calcium hydride bromide in #129
functional: r²SCAN
average volume per atom: 20.1 Å³/atom
measured: volume = 19.62 Å³/atom (diffraction)

epsilon-InNi
functional: r²SCAN
average volume per atom: 17.0 Å³/atom